DFT results

formula	symmetry	method	remark	heat of formation [eV atom⁻¹]	observed
Ga2Al4PNAs4	Cm	LAK	doubtful: it includes the strain energy of another functional's geometry	-0.5	-
FeTaTeSe2	Pm	HSE06+D3(BJ)	not the ground state	-0.6	-
ordered Mg0.2Cd0.8S0.4Se0.6	R3m	DFT-LDA	doubtful: it includes the strain energy of another functional's geometry	-0.7	-
NaAuI2	P63/mmc	optB86b-vdW	-	-0.8	-
B5P4Sb	Imm2	r²SCAN	-	-0.3	-
Zr4InN2S	P-6m2	r²SCAN	-	-1.5	-
SrMg2Zn2Ga2	R-3m	optB88-vdW	doubtful: it includes the strain energy of another functional's geometry	-0.3	-
LiNbF6	C2/m	r²SCAN	-	-3.4	-
SrCa2Au3	P4/mmm	MS-B86bl	-	-0.7	-
PbSi5C2	Amm2	DFT-LDA	doubtful: it includes the strain energy of another functional's geometry	0.5	-
Ti4NbCu3	P4/mmm	MACE-MPA-0 (machine-learned potential)	-	0.0	-
Heusler MnCo2Sn	-	PET-OMat-S (machine-learned potential)	-	-0.1	formation enthalpy -0.162 eV per atom (give or take 0.029, at 298 K, by direct synthesis calorimetry)
ordered GaP0.25As0.75	Pm	DFT-LDA	-	-0.3	-
InAl5As3P3	P3m1	r²SCAN+D3(BJ)	doubtful: it includes the strain energy of another functional's geometry	-0.6	-
ordered In0.5Ga0.25Al0.25Sb	R3m	SCAN	doubtful: it includes the strain energy of another functional's geometry	-0.2	-
Ta2Nb4C3N3	P3m1	HSE	-	-0.9	-
Ce3Ni2O6	I4/mmm	GGA-PBEsol	-	-2.6	-
Cs3La3TeS5	Cm	DFT-LDA	doubtful: it includes the strain energy of another functional's geometry	-1.9	-
CaNiSn	P4/nmm	GGA-PBEsol	-	-0.5	-
TiCuAl3	P3m1	PET-MAD-S 1.6 (machine-learned potential)	-	-0.2	-
MgPb3SnSe5	R3m	HSE	-	-0.7	-
Sn2Pb3GeTe6	P1	DFT-LDA	doubtful: it includes the strain energy of another functional's geometry	-0.3	-
ZnCoP2O7	P1	GGA-PBEsol	-	-1.8	-
BaTiN2	P4/nmm	GAM	-	-0.8	-